PBE gives B2 W0.5Mo0.5 (uniaxially strained by -1.5% along [111]) (remark: without LO-TO splitting) a maximum zone-center phonon frequency (no LO-TO splitting) of 190 cm^-1.
LDA gives AgAsClIn (No. 156) (biaxial ε∥ = -2%, (0001) plane) (remark: without LO-TO splitting) a maximum zone-center phonon frequency (no LO-TO splitting) of 248 cm^-1.
optB88-vdW gives a sheet of SbVC2 (remark: without LO-TO splitting) a maximum zone-center phonon frequency (no LO-TO splitting) of 722 cm^-1.
PET-MAD-S 1.6+D3(BJ) (machine-learned potential) gives B4 zinc(II) oxide (remark: without LO-TO splitting) a maximum zone-center phonon frequency (no LO-TO splitting) of 552 cm^-1. As measured, it has a highest zone-centre phonon of 551.7 cm⁻¹ (single crystal, 10 K, inelastic neutron scattering).
PBE gives a sheet of CdF2 (+3.2% uniaxial strain along a shortest lattice vector) (remark: without LO-TO splitting) a maximum zone-center phonon frequency (no LO-TO splitting) of 305 cm^-1.
MACE-MPA-0 (machine-learned potential) predicts that Cu3PTe4 (I-42m) (remark: without LO-TO splitting) has a maximum zone-center phonon frequency (no LO-TO splitting) of 258 cm^-1.
SevenNet-0 (machine-learned potential) gives AgNSn (No. 186) (remark: without LO-TO splitting) a maximum zone-center phonon frequency (no LO-TO splitting) of 507 cm^-1.
PBE+D3(BJ) gives WSSe (R3m) (-0.75% biaxial strain in the (0001) plane) (remark: without LO-TO splitting) a maximum zone-center phonon frequency (no LO-TO splitting) of 420 cm^-1. Measurements on WSSe (P3m1) find a highest zone-centre phonon of 422 cm⁻¹ (film, 1 layer, 10 K, Raman).